First-principles data

Hf2V3Rh (space group R-3m); OFR2; average DOS within approximately ±0.2 eV of the Fermi level: 0.612 states/eV per atom
Mo1 Si6 Zr1 (space group P4/mmm, No. 123); r2SCAN+rVV10; average DOS within approximately ±0.2 eV of the Fermi level: 0.518 states/eV per atom; spin polarization near the Fermi level: -5.72 %; maximum local spin moment: 0.489 μ_B
Au3Cu2In (space group P-6m2); DFT (r2SCAN) (remark: doubtful); average DOS within approximately ±0.2 eV of the Fermi level: 0.245 states/eV per atom
W5Nb3 (space group P-4m2), on the lattice of W5Mo3; DFT (PBEsol) (remark: doubtful); average DOS within approximately ±0.2 eV of the Fermi level: 0.771 states/eV per atom
Na (space group Im-3m); DFT (PBEsol); average DOS within approximately ±0.2 eV of the Fermi level: 0.457 states/eV per atom; mean Fermi speed: 10.70 10⁵ m/s; Drude plasma energy ħω_p averaged over directions: 6.045 eV; mean ρ<sub>0</sub> × λ over crystal directions: 13.91 10⁻¹⁶ Ω m²; vs experimental value: plasma energy 5.7 eV (Drude fit to optical data)
C1 Ga2 Mn2 Y1 (space group P4/mmm, No. 123), ε_[100] = -3%, uniaxial; DFT (PBEsol); average DOS within approximately ±0.2 eV of the Fermi level: 0.551 states/eV per atom; spin polarization near the Fermi level: -15.33 %; maximum local spin moment: 1.073 μ_B; E(ε) − E(0): 13.20 meV atom⁻¹; uniaxial stress σ (positive in tension): -10.48 GPa
HfNbCu (space group P4/nmm); HSE12; average DOS within approximately ±0.2 eV of the Fermi level: 0.583 states/eV per atom
Al2 Ga1 W1 (space group I4/mmm, No. 139); WC; average DOS within approximately ±0.2 eV of the Fermi level: 0.667 states/eV per atom; mean Fermi speed: 3.695 10⁵ m/s
LaTaSi (space group P4/nmm), on the lattice of LaZrSi; optB86b-vdW; average DOS within approximately ±0.2 eV of the Fermi level: 0.900 states/eV per atom
V4MoAl (space group P4/mmm), at 2 GPa; HISS; average DOS within approximately ±0.2 eV of the Fermi level: 0.532 states/eV per atom
N3 Nb1 Ta2 (space group Cm, No. 8); DFT (PBEsol); average DOS within approximately ±0.2 eV of the Fermi level: 0.059 states/eV per atom; G<sub>VRH</sub>: 247.3 GPa; Young's modulus (Voigt–Reuss–Hill average): 602.3 GPa; ν (Hill average): 0.217; longitudinal sound velocity v<sub>l</sub> (polycrystalline): 7.282 km s⁻¹; transverse wave speed c<sub>T</sub> in a polycrystalline solid: 4.375 km s⁻¹
MgSc2Ru (space group P4/mmm), on the lattice of MgSc2Zr; DFT-LDA; average DOS within approximately ±0.2 eV of the Fermi level: 0.556 states/eV per atom; mean Fermi speed: 4.320 10⁵ m/s
B19 VPt, +1.6% strain along [010], no Poisson relaxation; r2SCAN+SOC; average DOS within approximately ±0.2 eV of the Fermi level: 0.978 states/eV per atom; mean Fermi speed: 3.040 10⁵ m/s; E(ε) − E(0): 5.732 meV atom⁻¹; uniaxial stress σ (positive in tension): 8.059 GPa
Ir1 Ni1 Rh1 Ta1 (space group Pmmm, No. 47); r2SCAN+rVV10; average DOS within approximately ±0.2 eV of the Fermi level: 0.776 states/eV per atom; mean Fermi speed: 2.893 10⁵ m/s
Bi1 Cu1 Mg1 (space group C2/m, No. 12); MS-PBEl; average DOS within approximately ±0.2 eV of the Fermi level: 0.328 states/eV per atom
ZrNi2Sn (space group P63/mmc), on the lattice of ZrNi2Al; DFT (r2SCAN); average DOS within approximately ±0.2 eV of the Fermi level: 0.674 states/eV per atom
Al1 Mo1 Ni1 (space group P-6m2, No. 187); DFT (PBEsol); average DOS within approximately ±0.2 eV of the Fermi level: 1.369 states/eV per atom; mean Fermi speed: 2.256 10⁵ m/s; spin polarization near the Fermi level: 6.07 %; G<sub>VRH</sub>: 57.63 GPa; Young's modulus (Voigt–Reuss–Hill average): 157.5 GPa; elastic constant C<sub>11</sub>: 281.9 GPa
B2 Mn2 Rh1 (space group Cmmm, No. 65), [010], [001] shear strain component = +4.5%; DFT (r2SCAN); average DOS within approximately ±0.2 eV of the Fermi level: 0.370 states/eV per atom; spin polarization near the Fermi level: 23.30 %; maximum local spin moment: 3.082 μ_B; E(ε) − E(0): 10.12 meV atom⁻¹; stress in shear: 7.185 GPa
Cu4 Li2 Pt1 (space group I4/mmm, No. 139); DFT (PBEsol); average DOS within approximately ±0.2 eV of the Fermi level: 0.270 states/eV per atom; G<sub>VRH</sub>: 40.37 GPa; Young's modulus (Voigt–Reuss–Hill average): 107.5 GPa; elastic constant C<sub>11</sub>: 198.3 GPa; elastic constant C<sub>12</sub>: 42.35 GPa; elastic constant C<sub>13</sub>: 82.88 GPa
Al3 Nb2 Pt1 (space group Cmmm, No. 65); BEEF-vdW; average DOS within approximately ±0.2 eV of the Fermi level: 0.328 states/eV per atom
LaWO4 (space group Cmmm); PBEsol+SOC; average DOS within approximately ±0.2 eV of the Fermi level: 0.396 states/eV per atom
F1 Ni1 O2 (space group C222<sub>1</sub>, No. 20); hybrid DFT (HSE06); average DOS within approximately ±0.2 eV of the Fermi level: 0.363 states/eV per atom
Ag1 Cu2 Zn4 (space group I4/mmm, No. 139), with the lattice vectors of MgCu<sub>2</sub>Zn<sub>4</sub>; DFT-LDA; average DOS within approximately ±0.2 eV of the Fermi level: 0.230 states/eV per atom
HfAgPtPd (space group Pmmm); DFT (r2SCAN); average DOS within approximately ±0.2 eV of the Fermi level: 0.768 states/eV per atom; mean Fermi speed: 3.522 10⁵ m/s; Drude plasma energy ħω_p averaged over directions: 4.503 eV; mean ρ<sub>0</sub> × λ over crystal directions: 11.15 10⁻¹⁶ Ω m²